DFT results

Compound & Space group & Case & Functional & Result & experiment \\
\hline
Sc$_3$InN$_4$ (scandium indium nitride) & Pm$\bar{3}$m & - & DFT (LDA) & mean atomic volume 11 Å³/atom & - \\
K2GaF5 & P4/mmm & - & DFT-PBEsol & second-order elastic constant C$_{33}$ 110.1 GPa; second-order elastic constant C$_{44}$ 6.31 GPa; polycrystalline Poisson's ratio ν (Hill average) 0.302; v$_L$ (polycrystal) 3.730 km s⁻¹; transverse elastic wave velocity in the polycrystal 1.988 km s⁻¹; Debye temperature from elastic constants 257.0 K & - \\
HfTiC (hafnium titanium carbide) & Pmn2$_1$ & - & hybrid DFT (HSE06) & ΔH$_f$ -0.7 eV per atom & - \\
LaYTa2O8 & P2 & +2.4% biaxial strain in the (001) plane, other dimensions held & SevenNet-0+D3(BJ) (machine-learned potential) & strain energy 12.63 meV atom⁻¹; average in-plane stress (tensile positive) 6.042 GPa & - \\
Sb$_3$Se$_2$ & R$\bar{3}$m & - & DFT (LDA) & mean atomic volume 27 Å³/atom & - \\
cubic TaC & - & (110)-plane biaxial strain: -0.5% & DFT-PBEsol & mean atomic volume 11 Å³/atom & unstrained TaC (Fm-3m): volume = 11.04 Å³/atom (diffraction) \\
CdZnSnO$_4$ (cadmium zinc tin oxide) & Imma & - & DFT (r2SCAN) & mean atomic volume 13 Å³/atom & - \\
intermetallic IrCu$_4$Al$_3$ & P3m1 & - & DFT (r2SCAN) & electronic density of states near the Fermi level (within about 0.2 eV) 0.324 states/eV per atom & - \\
GeSi$_5$ & Imm2 & uniaxial strain ε = +1% along [001] & GFN1-xTB (tight binding) & strain energy 0.605 meV atom⁻¹; uniaxial stress σ (positive in tension) 0.875 GPa & - \\
intermetallic Ti$_2$CuHg & P4/mmm & - & DFT (r2SCAN) & a-axis lattice constant 2.800 Å; unit-cell parameter c 4.107 Å; mass density 9.279 g/cc; ⟨d$_{NN}$⟩ 2.800 Å; mean Hg–neighbor distance (12 nearest neighbors) 2.835 Å; mean Cu–neighbor distance (12 nearest neighbors) 2.835 Å & - \\
intermetallic MgPt$_6$Ga & P4/mmm & - & MACE-MPA-0 (machine-learned potential) & lowest q = 0 optical phonon frequency ν$_{opt}$ (minus sign if imaginary) 64.73 cm^-1 & - \\
MgZnO2 & R-3m & +1.6% uniaxial strain along [0001] & DFT (r2SCAN) & average lateral strain -0.353 % & - \\